DFT results

1. NaCrSi2O6 in C2/c, No. 15: r2SCAN+U bulk elastic modulus 133 GPa; vs lab value: bulk modulus 134 GPa (with a fitted pressure derivative of 2.0, by high-pressure x-ray diffraction, on a single crystal)
2. Li2Ca2P6O18·8H2O in P-1: r2SCAN+rVV10 bulk elastic modulus 42 GPa
3. V2GaSn2 in Cmce, No. 64: r2SCAN bulk elastic modulus 101 GPa
4. SnBi4Po7 in P-3m1, No. 164: r2SCAN+rVV10 bulk elastic modulus 37 GPa
5. Li2Cd2O3 in R-3m, No. 166: r2SCAN bulk elastic modulus 122 GPa
6. Hf4Fe4Ge7 in I4/mmm, No. 139: r2SCAN bulk elastic modulus 140 GPa
7. Nb6NiRh in Pm-3, No. 200: r2SCAN bulk elastic modulus 203 GPa
8. HfPdH in P4/nmm, No. 129: r2SCAN bulk elastic modulus 164 GPa